Calculated properties

Task: estimate the r2SCAN+U+rVV10 result for Co(OH)3 (space group P212121).
Answer: formation energy from the elements -1.13 eV/atom
Experiment gives Co(OH)3 (phase not stated) a formation enthalpy of -1.061 eV/atom (298 K, precipitated).

Q: What does DFT-HSE06 give for monoclinic AlBO₃ (space group C2/m)?
A: The computed Eg (direct) is 8.16 eV.

Q: What does DFT-r2SCAN give for orthorhombic MgCuZn (space group Imma)?
A: The net magnetization is 0.00 Bohr magnetons per atom.

Q: What does DFT-HSE06 give for orthorhombic CeCoRuAs₂ (space group Cmme)?
A: The computed band gap is 0.00 eV.

Q: What does r2SCAN+rVV10 give for orthorhombic KCu₂VS₄ (space group Ama2)?
A: The formation energy from the elements is -0.95 eV/atom.

Task: estimate the DFT-r2SCAN result for ScZrP (space group Pnma).
Answer: V/N 19.3 Å3/atom

Task: estimate the DFT-r2SCAN result for cubic LuThFe₄ (space group F-43m).
Answer: max. atomic moment 2.50 Bohr magnetons, μ_0M_s 0.90 T, absolute DOS spin polarization at EF 55 % and energy of the lowest non-ferromagnetic order relative to the ferromagnetic state 88 meV per magnetic atom

Task: estimate the DFT-PBE result for cubic perovskite KMgF₃.
Answer: ρ 3.00 g/cc, energy above the convex hull of competing phases -22 meV atom⁻¹ and crystal binding energy relative to isolated atoms 4.44 eV/atom
As measured, it has a density of 3.15 g/cm³ (perovskite, single crystal, 293 K, bulk density).

Q: What does DFT-r2SCAN give for orthorhombic MnPt₃O₆ (space group Cmmm)?
A: The net magnetization is 0.00 Bohr magnetons per atom.

Q: What does DFT-r2SCAN give for the (0001) surface of ZrTc2 (space group P63/mmc)?
A: The surface energy is 2.64 J/m2.

Q: What does DD-r2SCANH with spin-orbit coupling give for monoclinic ordered ZrBr₁.₅Cl₀.₅ (space group Pm)?
A: The excess of the smallest direct bandgap over the fundamental bandgap at the DD-r2SCANH level is 0.42 eV.

Q: What does DFT-PBE give for spinel CoCr₂O₄?
A: The net magnetization is 0.43 Bohr magnetons per atom.
Measurements on it find a saturation moment per atom of 0.01143 μB (normal cubic spinel, single crystal, magnetometry).

Q: What does HSEsol give for tetragonal PdPt₂S₃ (space group P4₂/mmc)?
A: The computed band gap is 1.42 eV.

Q: What does DFT-r2SCAN give for rhombohedral K₃Pb₄O₆ (space group R3)?
A: The net magnetization is 0.00 Bohr magnetons per atom.

Task: estimate the DFT-r2SCAN result for K3Cu3Si2O7 (space group R32).
Answer: V/N 15.6 Å3/atom

Q: What does DFT-HSE06 give for hexagonal SrCuP (space group P6₃/mmc)?
A: The computed band gap is 0.58 eV.

Task: estimate the r2SCAN+U result for orthorhombic HgVO₃ (space group Pnma).
Answer: computed Eg (direct) 0.79 eV

Task: estimate the DFT-HSE06 result for monoclinic RbCuBr₃Cl (space group C2).
Answer: computed Eg (direct) 1.45 eV

Q: What does r2SCAN+rVV10 give for Cs2Mo6Te3S3 (space group P-62m)?
A: The ρ is 5.97 g/cc, the energy above the convex hull of competing phases is -6 meV atom⁻¹ and the crystal binding energy relative to isolated atoms is 4.68 eV/atom.

Task: estimate the DFT-HSE06 result for RbCdClF2 (space group P4mm).
Answer: V/N 23.5 Å3/atom

Task: estimate the DFT-r2SCAN result for orthorhombic Sr₂SiO₄ (space group Fddd) (no spin).
Answer: computed band gap 4.65 eV

Task: estimate the DFT-r2SCAN result for orthorhombic GdPt (space group Cmcm).
Answer: ρ 12.90 g/cc, crystal binding energy relative to isolated atoms 6.13 eV/atom and electronic density of states at the Fermi level N(EF) 0.63 per eV per atom

Q: What does DFT-r2SCAN give for Sr2Pt (space group Fm-3m)?
A: The formation energy from the elements is -0.71 eV/atom.

Q: What does r2SCAN+rVV10 give for monoclinic HeCdV₂O₆ (space group C2/m)?
A: The net magnetization is 0.00 Bohr magnetons per atom.